Calculated properties

Q: What does r2SCAN give for full-Heusler Ni2HfSn in Fm-3m?
A: The volume is 15.1 Å³/atom.
Experiment gives it a volume of 15.19 Å³/atom (diffraction).

Task: estimate the r2SCAN result for cubic LiNiZnAl in No. 216.
Answer: volume 12.3 Å³/atom

Q: What does PBE give for CaTiN2 in R-3m?
A: The volume is 11.7 Å³/atom.
Measurements on CaTiN2 (Pmmn) find a volume of 13.41 Å³/atom (293 K, diffraction).

Q: What does r2SCAN give for cubic LiTiPtGa in No. 216?
A: The volume is 14.2 Å³/atom.